formula	space group	system	theory	remark	result	lab value
Pb₂RuCaO₆	R3̄, #148	ε = +4.5% along [11̄00], all other strain components zero	DFT (PBEsol)	-	DOS near EF (about ±0.2 eV) 0.382 states/eV per atom; spin polarization P close to the Fermi level 32.18 %; maximum site-projected spin moment 0.898 μB; elastic strain energy 12.79 meV/atom; applied uniaxial stress (σ > 0 for tension) 6.145 GPa	-
AlRu₃Co₄	Cm, #8	at the lattice parameters of Co₄Cu₃Al	DFT-LDA	-	computed band gap Eg 0.00 eV	-
Be3N2	P63/mmc	+3% biaxial strain in the (0001) plane, other dimensions held	DFT (PBEsol)	-	hole effective mass mh* harmonically averaged over directions 0.766 m₀; elastic strain energy 20.56 meV/atom; mean in-plane stress σ∥ (positive = tensile) 15.64 GPa	-
Ir₂UGe₂	I4/mmm, #139	ε_biax = +1% in the (001) plane	CHGNet 0.3.0 (machine-learned potential)	not the ground state; without LO-TO splitting	top zone-centre optical mode 248 cm⁻¹	-
Ni₃PdRu₂GeSi₂	Amm2, #38	Amm2 configuration, 33% heteroatomic pairs	SOGGA	-	DOS near EF (about ±0.4 eV) 0.564 states/eV per atom	-
Al₃NiPt₂Hf₃	P6̄2m, #189	+2.4% [0001] uniaxial strain	DFT (PBEsol)	-	volume 16.6 Å^3/atom	-
Zn₃Hg₃Se₄Te₂	P3m1, #156	ε_biax = +3% in the (0001) plane	B3LYP	doubtful: the k-mesh, or the interpolation on it, may be too coarse	computed band gap Eg 0.40 eV	-
Ag₃LiSc₄	P4/mmm, #123	-	WC	-	DOS near EF (about ±0.2 eV) 0.957 states/eV per atom	-
Al₃InAs₃P	Amm2, #38	applied [100]–[001] shear of +3%	revTPSS	-	median photon energy hν for optical transitions 4.338 eV; elastic strain energy 3.100 meV/atom; shearing stress (τ) 1.405 GPa	-
RuLaBa₂O₆	R3̄, #148	-	r2SCAN+SOC	-	magnetic moment per atom 0.30 Bohr magnetons per atom	-
ReMoNb₂Se₈	P3m1, #156	at the lattice parameters of Nb₂MoReS₈	r2SCAN+rVV10	-	DOS near EF (about ±0.4 eV) 0.400 states/eV per atom; spin polarization P close to the Fermi level 1.77 %; maximum site-projected spin moment 0.528 μB	-
AlCaCl₆	Fm3̄m, #225	-	DFT (PBEsol)	-	DOS near EF (about ±0.2 eV) 1.004 states/eV per atom	-
CrCo2PdN	P4/mmm	+2.4% uniaxial strain along [001], other dimensions held	r2SCAN meta-GGA	doubtful: two programs disagree under PBEsol	magnetic moment per atom 1.33 Bohr magnetons per atom	-
beta-cobalt	-	-	DFT-LDA	-	DOS near EF (about ±0.2 eV) 1.312 states/eV per atom; average electron speed at the Fermi level 3.367 10⁵ m/s; spin polarization P close to the Fermi level -48.45 %; maximum site-projected spin moment 1.486 μB	Co (cubic close-packed (fcc), nanocrystalline, Fm-3m): ordered moment 1.8 μB (film, 21.6 nm, for Co, 300 K, SQUID magnetometry)
Hf2NbSn	Cmcm	-	DFT-LDA	-	DOS near EF (about ±0.2 eV) 0.810 states/eV per atom	-
Pb₄SSe₂Te	I4̄m2, #119	-	HSE06 hybrid DFT	-	computed direct band gap 0.585 eV	-